Calculated properties

| Compound | Symmetry | System | Method | Remark | Result | observed |
|---|---|---|---|---|---|---|
| trigonal PbCoIrO<sub>6</sub> | P-31m, trigonal | - | r2SCAN | - | largest on-site spin moment 0.374 Bohr magnetons | - |
| trigonal ordered Al<sub>0.5</sub>Ga<sub>0.5</sub>N | P3m1, trigonal | neutral aluminum monovacancy (site 1 of 2), 32-atom cell | r2SCAN | - | largest on-site spin moment 0.542 Bohr magnetons | - |
| (10-11)-oriented trigonal Mn<sub>2</sub>SrF<sub>6</sub> surface | P-31m, trigonal | 7.0 Å film | r2SCAN | doubtful: the result may have an error that comes from the set-up or the analysis | largest on-site spin moment 4.377 Bohr magnetons | - |
| GdCuS2 | P21/c | (110) surface, 9.3 Å film | HSE12s | - | largest on-site spin moment 7.038 Bohr magnetons | - |
| hexagonal FeTa<sub>3</sub>S<sub>6</sub> | P6<sub>3</sub>22, hexagonal | - | HSE06 | - | largest on-site spin moment 1.351 Bohr magnetons | - |
| wolframite-type WMgO<sub>4</sub> | - | yttrium dopant on a magnesium site, 1 in 4 | HISS | doubtful: differences from other cells or methods may come from unequal k-meshes, smearings or other settings | largest on-site spin moment 0.469 Bohr magnetons | - |
| VCrRbCl<sub>6</sub> | - | film with its surfaces parallel to the (11-20) planes, about 9 Å thick, with F for the outermost Cl | PBEsol | - | largest on-site spin moment 3.028 Bohr magnetons | - |
| tetragonal Bi<sub>2</sub>NdO<sub>4</sub>I | P4/mmm, tetragonal | - | r2SCAN | - | largest on-site spin moment 2.675 Bohr magnetons | - |
| rhombohedral PtCoF<sub>6</sub> | R-3, rhombohedral | - | PBEsol | - | largest on-site spin moment 2.587 Bohr magnetons | - |
| (110)-oriented cubic CrKCs<sub>2</sub>Br<sub>6</sub> surface | Fm-3m, cubic | 7.9 Å film | HSE12 | - | largest on-site spin moment 3.031 Bohr magnetons | - |
| orthorhombic MnNa<sub>2</sub>Br<sub>2</sub>Cl<sub>2</sub> | Pmm2, orthorhombic | - | r²SCANh | - | largest on-site spin moment 4.576 Bohr magnetons | - |
| (11-20)-oriented trigonal MnTlSbI<sub>6</sub> surface | P312, trigonal | 3.8 Å film | HISS | - | largest on-site spin moment 4.669 Bohr magnetons | - |
| (101)-oriented tetragonal AgAu<sub>4</sub>Mn surface | P4/mmm, tetragonal | 9.4 Å film | SCAN+rVV10 | not the ground state | largest on-site spin moment 4.271 Bohr magnetons | - |
| monoclinic CuF<sub>3</sub> | C2/m, monoclinic | - | r²SCAN-L | - | largest on-site spin moment 1.082 Bohr magnetons | - |
| monoclinic V<sub>2</sub>BeO<sub>6</sub> | C2, monoclinic | neutral vanadium self-interstitial, 36-atom cell | SCAN+rVV10 | doubtful: differences from other cells or methods may come from unequal k-meshes, smearings or other settings | largest on-site spin moment 1.177 Bohr magnetons | - |
| cubic In<sub>7</sub>Ir<sub>3</sub> | Im-3m, cubic | neutral indium self-interstitial, 40-atom cell | HSEsol | - | largest on-site spin moment 0.056 Bohr magnetons | - |
| tetragonal MoVO<sub>5</sub> | P4/n, tetragonal | - | N12 | - | largest on-site spin moment 0.882 Bohr magnetons | ordered moment = 0.41 μB (for V, 2 K, neutron powder diffraction) |
| Ca2OsInO6 | P21/c | Al substituting for In, 1 in 4 | r2SCAN | not the ground state | largest on-site spin moment 1.605 Bohr magnetons | - |
| rhombohedral CrRbSe<sub>2</sub> | R3m, rhombohedral | - | PBEsol | - | largest on-site spin moment 2.816 Bohr magnetons | - |
| tetragonal KH<sub>4</sub>F<sub>5</sub> | I4<sub>1</sub>/a, tetragonal | selenium dopant on a fluorine site (3-fold site), 1 in 20 | LDA | doubtful: the result may have an error that comes from the set-up or the analysis | largest on-site spin moment 0.098 Bohr magnetons | - |
| Tl2MnBr2Cl4 | I4/mmm | - | GAM | - | largest on-site spin moment 3.236 Bohr magnetons; MAE per atom (> 0 for easy axis) -0.082 meV/atom; magnetocrystalline anisotropy energy density (positive for an easy axis) -0.510 MJ/m³; m<sub>L</sub> (most magnetic element) -0.003 Bohr magnetons | - |
| (11-20)-oriented rhombohedral NiMnF<sub>6</sub> surface | R-3, rhombohedral | 7.4 Å film | LDA+U | - | largest on-site spin moment 3.240 Bohr magnetons | - |
| (100)-oriented tetragonal MnNaRb<sub>2</sub>F<sub>6</sub> surface | I4/mmm, tetragonal | 11.7 Å film | HISS | - | largest on-site spin moment 3.482 Bohr magnetons | - |
| tetragonal Cu<sub>2</sub>Au<sub>5</sub>CoSc<sub>8</sub> | I4/mmm, tetragonal | - | PBEsol | doubtful | largest on-site spin moment 0.466 Bohr magnetons | - |
| (100)-oriented tetragonal AmOCl surface | P4/nmm, tetragonal | 9.9 Å film | PBEsol+SOC | - | largest on-site spin moment 5.672 Bohr magnetons | - |
| tetragonal NiRb<sub>3</sub>F<sub>7</sub> | P4/mbm, tetragonal | sulfur dopant on a fluorine site (6-fold site), 1 in 28 | r2SCAN | doubtful: two programs disagree under PBEsol | largest on-site spin moment 1.322 Bohr magnetons | - |
| perovskite VYO<sub>3</sub> | Pnma, orthorhombic | - | r²SCAN+rVV10 | - | largest on-site spin moment 1.499 Bohr magnetons | ordered moment = 1.72 μB (low-temperature perovskite phase (below 75 K), single crystal, for V, neutron diffraction magnetic refinement) |
| PaCl<sub>4</sub> | - | film with its surfaces parallel to the (001) planes, about 8 Å thick, with F for the outermost Cl | r2SCAN | - | largest on-site spin moment 0.816 Bohr magnetons | - |
| trigonal V<sub>2</sub>MnBaK<sub>2</sub>O<sub>8</sub> | P-3m1, trigonal | neutral vanadium monovacancy, 28-atom cell | PBEsol | doubtful: the result may have an error that comes from the set-up or the analysis | largest on-site spin moment 2.572 Bohr magnetons | - |
| scheelite-type UGeO<sub>4</sub> | - | - | PBEsol+U | - | largest on-site spin moment 2.038 Bohr magnetons | - |
| FrMnO6At | P312 | - | BEEF-vdW | not the ground state | largest on-site spin moment 2.570 Bohr magnetons | - |
| (010)-oriented monoclinic Fe<sub>2</sub>P<sub>2</sub>O<sub>7</sub> surface | P2<sub>1</sub>/c, monoclinic | 14.7 Å film | HSE06 | - | largest on-site spin moment 3.605 Bohr magnetons | - |